Calculated properties

formula; symmetry; case; experiment; method; volume per atom [A^3/atom]
AgNbSi2; #129; -; -; OFR2; 15.4
GeSn8C; R3m; -; -; PET-OMAD-S (machine-learned potential); 29.4
FeCo2Ni; P4/mmm; -; -; MACE-MPA-0 (machine-learned potential); 11.3
ordered Ge6.5Si0.5C; #8; uniaxial strain ε = -1% along [001]; -; DFT-PBEsol; 19.3
ZnPbTi4N2; P-6m2; +1.6% biaxial strain in the (0001) plane; -; DFT-PBEsol; 14.1
C12H12N2Te2; P-1; at 2 GPa; C12H12N2Te2 (P-1) at ambient pressure: volume 11.63 Å³/atom (93 K, diffraction); HSE06+D3(BJ); 9.9
CuPt5P; #123; uniaxial strain ε = +1.2% along [100]; -; BEEF-vdW; 15.5
OsCsBr6; #166; P = 4 GPa; -; DFT-HSE06; 31.1